{"compound": "CeSiO4", "space_group": "I41/amd", "method": "DFT-HSE06", "volume per atom [Å^3/atom]": 13, "expt.": "volume 12.49 Å³/atom (diffraction)"}
{"compound": "Sc2SeTe3Tl2", "space_group": "R-3m, #166", "method": "DFT-r2SCAN", "modulus of rigidity (G) [GPa]": 23, "E [GPa]": 58}